DFT results

We ran DFT (PBEsol) on Ta2HfGe3C6 [P3m1] and found that its softest optical mode frequency at q = 0 (negative if unstable) is 35.08 1/cm.
When brannerite-type cadmium metavanadate is calculated with DFT-LDA, the theoretical E_g is 2.08 eV.
We ran r2SCAN meta-GGA on Ni4CuAgIn6 [P2/m] (+2.4% strain applied along the [100] axis) and found that its density of states N(E) averaged over approximately E_F ± 0.4 eV is 0.433 states/eV per atom, its E(ε) − E(0) is 4.030 meV/atom and its uniaxial normal stress (compression negative) is 2.689 GPa.
We ran DFT (PBEsol) on Ti2V6SiGe3 [C2] and found that its Ti-site bond length averaged over the 15 nearest neighbours is 2.891 angstrom.
When Ti2MnIr2CoAl2 [P-4m2] is calculated with DFT (PBEsol), the softest optical mode frequency at q = 0 (negative if unstable) is 125.8 1/cm.
When Ni2Pd2SbAs [P4mm] is calculated with SevenNet-l3i5 (machine-learned potential), the E_f is -0.36 eV atom⁻¹.
When WRu8 [I4/mmm] is calculated with r2SCAN meta-GGA, the theoretical E_g is 0.00 eV.
We ran r²SCAN+D3(BJ) on Pd4Te3SeI8 [Cm] (remark: doubtful: the gap is so narrow that the bands may be crossed or inverted) and found that its theoretical E_g is 0.06 eV.
When LiSr2AuO4 [P4/mmm] is calculated with WC, the average electron effective mass is 1.03 m_e.
We ran DFT-LDA on Rb4PtAs2 [R-3m] (under 3 GPa pressure) and found that its density of states N(E) averaged over approximately E_F ± 0.2 eV is 0.796 states/eV per atom.
We ran LDA+U on LiBiO2 [P63/mmc] and found that its cell volume per atom is 16.4 Å^3/atom. Measurements on LiBiO2 (Ibam) find a volume of 14.51 Å³/atom (diffraction).
When ScBi2Se4 [R-3m] is calculated with rVV10 (remark: without LO-TO splitting), the highest optical phonon frequency at Γ is 247 1/cm.